Computed values

DFT-PBEsol predicts that W2Ir4CuNi (P4/nmm, tetragonal) has a mean atomic volume of 13.7 Å3/atom.
SevenNet-0 (machine-learned potential) gives ZrRuFeSn (F-43m, cubic) (with the lattice vectors of ZrRuFeGe) a longitudinal wave speed cL in a polycrystal of 5.455 km/s, a vt (polycrystal) of 1.627 km/s and a θD from elastic constants of 225.0 K.
DFT-PBEsol predicts that CaMg (Pm-3m, cubic) has an electronic density of states near the Fermi level (within about 0.2 eV) of 0.914 states/eV per atom, an average Fermi velocity of 5.324 10⁵ m/s, a G_Hill of 14.57 GPa, a VRH Young's modulus of 36.98 GPa, a single-crystal elastic constant C11 of 34.21 GPa and a single-crystal elastic constant C12 of 22.92 GPa.
DFT (LDA) predicts that calcium selenate (CaSeO4) (I41/a, tetragonal) (remark: doubtful) has a hole effective mass (harmonic mean over directions) of 2.724 m_e.
EAM (force field) predicts that NiCu3Al8 (C222, orthorhombic) (at 12 gigapascals) has a mean atomic volume of 13.8 Å3/atom.
hybrid DFT (HSE06) predicts that Ta2V3Rh (R-3m, rhombohedral) has a lowest zone-centre optic mode frequency (negative when imaginary) of 130.2 cm⁻¹.
DFT (r2SCAN) predicts that RbCr5S8 (C2/m, monoclinic) has a mean atomic volume of 19.0 Å3/atom. In experiments on it, the volume is 18.40 Å³/atom (diffraction).
DFT (r2SCAN) gives Cr3Ge (Fm-3m, cubic) (+1% isotropic strain within the (111) plane) a mean atomic volume of 13.4 Å3/atom.
DFT (r2SCAN) predicts that PbV2O6 (Pmma) has a hole effective mass (harmonic mean over directions) of 1.423 m_e.
HSEsol predicts that La4Fe4AlGa (C2, monoclinic) has a calculated electronic band gap of 0.00 eV.
hybrid DFT (HSE06) predicts that magnesium boron nitride (Mg3BN3) (P4/mmm, tetragonal) (-1% isotropic strain within the (001) plane) has a mean atomic volume of 10.5 Å3/atom. Measurements on unstrained Mg3BN3 (P63/mmc) find a volume of 12.46 Å³/atom (diffraction).
SevenNet-0 (machine-learned potential) gives GaAlO3 (Cmcm) an E_form of -2.18 eV/atom.
r2SCAN+D3(BJ)-ATM gives C6H4Br2O2S (Pc, monoclinic) (-1% isotropic strain within the (001) plane) a calculated electronic band gap of 3.20 eV.
HISS gives URh5Al2 (I4/mmm, tetragonal) a calculated electronic band gap of 0.00 eV.
rSCAN predicts that SrB6 (Pm-3m) (remark: doubtful: it includes the strain energy of another functional's geometry) has an E_form of -0.52 eV/atom. As measured, it has a formation enthalpy of -50.4 kcal/mol, or -0.312 eV/atom (298 K).
rVV10 predicts that C6H6IN (P21/m, monoclinic) has an E_form of -0.09 eV/atom.
DFT-PBEsol predicts that CuZnHgBSe4 (I-4, tetragonal) (+0.5% strain applied along the [100] axis) (remark: doubtful: the gap is so narrow that the bands may be inverted) has a CBM effective mass of 0.05 m_e.
DFT (r2SCAN) predicts that Fe3CoPdIr (P3m1, trigonal) has a total magnetic moment per atom of 1.97 μB per atom.
LAK gives TaZr4W5 (P4/mmm, tetragonal) an electronic density of states near the Fermi level (within about 0.2 eV) of 1.310 states/eV per atom.
HSE12s predicts that RuPt4NiGe4 (Amm2, orthorhombic) has a calculated electronic band gap of 0.00 eV.
DFT (r2SCAN) predicts that Ba2CuFeO3S (P4/nmm, tetragonal) (-3.6% equibiaxial strain in (100), other strain components zero) has a total magnetic moment per atom of 0.61 μB per atom.
DFT-PBEsol predicts that In3BP4 (Imm2, orthorhombic) (+2.4% isotropic strain within the (001) plane) has a mean atomic volume of 22.8 Å3/atom.
hybrid DFT (HSE06) gives Ge3O4 (Pbam) (remark: doubtful: it includes the strain energy of another functional's geometry) an E_form of -1.32 eV/atom.
DFT (r2SCAN) gives In2CoNiBi2 (R3m) (on the lattice of In2CoNiSb2) an electronic density of states near the Fermi level (within about 0.2 eV) of 0.364 states/eV per atom.